DFT results

zinc-blende SiGe [No. 216], -1.5% biaxial strain in the (001) plane
functional: PBE
remark: without LO-TO splitting
top zone-centre optical mode: 408 cm⁻¹
experiment: Si0.5Ge0.5 (diamond-type random alloy, Fd-3m): highest zone-centre phonon = 490 cm⁻¹ (film, 300 K, Raman scattering)

Ni2Cu3Ag3 [No. 187]
functional: EAM (force field)
remark: without LO-TO splitting
top zone-centre optical mode: 249 cm⁻¹

NaCl-type YbTe
functional: PBE
remark: doubtful; without LO-TO splitting
top zone-centre optical mode: 102 cm⁻¹
experiment: zone-centre TO phonon = 98 cm⁻¹ (IR)

Ga5AlP6 [P3m1]
functional: PBE
remark: without LO-TO splitting
top zone-centre optical mode: 441 cm⁻¹

Mg4ZrN4 [No. 215]
functional: PBE
remark: without LO-TO splitting
top zone-centre optical mode: 645 cm⁻¹

Mg3Cd [No. 221], +1.6% uniaxial strain along [001]
functional: CHGNet 0.3.0 (machine-learned potential)
remark: without LO-TO splitting
top zone-centre optical mode: 186 cm⁻¹

SnSiSe4 [No. 65]
functional: MACE-MPA-0 (machine-learned potential)
remark: without LO-TO splitting
top zone-centre optical mode: 250 cm⁻¹

HfNbC2 [No. 123], +0.8% biaxial strain in the (100) plane
functional: PBE
remark: without LO-TO splitting
top zone-centre optical mode: 593 cm⁻¹

TaAg [P4/nmm]
functional: rev-vdW-DF2
remark: without LO-TO splitting
top zone-centre optical mode: 163 cm⁻¹

ZrTaNbVC4 [No. 160]
functional: PBEsol
remark: without LO-TO splitting
top zone-centre optical mode: 687 cm⁻¹

NaYOS [No. 25]
functional: PBEsol
remark: without LO-TO splitting
top zone-centre optical mode: 437 cm⁻¹

GeSc2Te4 [No. 119]
functional: SevenNet-0 (machine-learned potential)
remark: without LO-TO splitting
top zone-centre optical mode: 175 cm⁻¹

chalcopyrite MgSiP2, -0.8% uniaxial strain along [001]
functional: PBEsol
remark: without LO-TO splitting
top zone-centre optical mode: 482 cm⁻¹

CdZn3S3Se [No. 160], -1.5% uniaxial strain along [0001]
functional: PBEsol
remark: without LO-TO splitting
top zone-centre optical mode: 308 cm⁻¹

TiCoAl2 [No. 160]
functional: EAM (force field)
remark: doubtful: it relaxed to a cell whose proportions differ from the given one's by over 8%; without LO-TO splitting
top zone-centre optical mode: 306 cm⁻¹

Sn2Zn3As2O2 [No. 139]
functional: SevenNet-0 (machine-learned potential)
remark: without LO-TO splitting
top zone-centre optical mode: 457 cm⁻¹